First-principles data

CdZn3S3Te (Cm), Te_i⁰ center, supercell of 32 atoms / DFT (LDA) / theoretical widest gap near the Fermi level 0.304 eV / theoretical gap between filled and empty levels 0.304 eV
GaAl5As4Sb2 (P2), Mg substituting for Al (site 1 of 3), 1 in 10 / r2SCAN+SOC / theoretical widest gap near the Fermi level 0.856 eV / theoretical gap between filled and empty levels 0.000 eV
M-gadolinium niobate, Cu_Nb center, 12.5% Cu substitution / DFT-PBEsol / theoretical widest gap near the Fermi level 2.614 eV / theoretical gap between filled and empty levels 0.323 eV; vs experiment: undoped GdNbO4 (monoclinic fergusonite, C2/c): band gap = 4.93 eV (powder, UV-vis diffuse reflectance)
AgAlSiS4 (I-4), Ni substituting for Al, 1 in 5 / DFT-HSE06 / theoretical widest gap near the Fermi level 2.497 eV / theoretical gap between filled and empty levels 1.277 eV / net spin moment of the cell 3 μB / largest spin moment on one atom 1.600 μB
NaInGe2O6 (C2/c), P substituting for O (2-fold site), 1 in 24 / DFT-r2SCAN / theoretical widest gap near the Fermi level 1.575 eV / theoretical gap between filled and empty levels 1.575 eV
Cd3ZnSe2Te2 (Pm) / GW (G0W0@HSE06) / theoretical widest gap near the Fermi level 1.525 eV / theoretical gap between filled and empty levels 1.525 eV
GaAl5P6 (P-4m2), Ga_Al⁰ center (site 3 of 3), supercell of 48 atoms / DFT-r2SCAN / theoretical widest gap near the Fermi level 1.893 eV / theoretical gap between filled and empty levels 1.893 eV
BaAl4O7 (Pmn21) / DFT-HSE06 / theoretical widest gap near the Fermi level 6.074 eV / theoretical gap between filled and empty levels 6.074 eV
InGaO3 II, P_Ga center, 16.7% P substitution / DFT-PBEsol / theoretical widest gap near the Fermi level 1.090 eV / theoretical gap between filled and empty levels 0.000 eV; vs experiment: undoped InGaO3 (β-Ga2O3 type, C2/m): band gap = 3.3 eV (approximate)
MgB4 (Pnma), Cu substituting for Mg, 1 in 8 / DFT-HSE06 / theoretical widest gap near the Fermi level 0.392 eV / theoretical gap between filled and empty levels 0.000 eV
Zn2GaNO2 (Cmc21), Cd_Ga center, 1 in every 6 substituted / DD-RSH-CAM (remark: doubtful) / theoretical widest gap near the Fermi level 1.796 eV
Sn4Ge4SeTe7 (P1), Te_Ge⁰ center (site 2 of 4), supercell of 32 atoms / DFT-HSE06 / theoretical widest gap near the Fermi level 0.345 eV / theoretical gap between filled and empty levels 0.345 eV